In experiments on Ni7Pr2P4 (Pmn21), the volume is 13.99 Å³/atom (diffraction). GGA-PBE predicts that Ni$_7$Pr$_2$P$_4$ (Pmn2$_1$, orthorhombic) has a volume per atom of 14.1 Å³ per atom.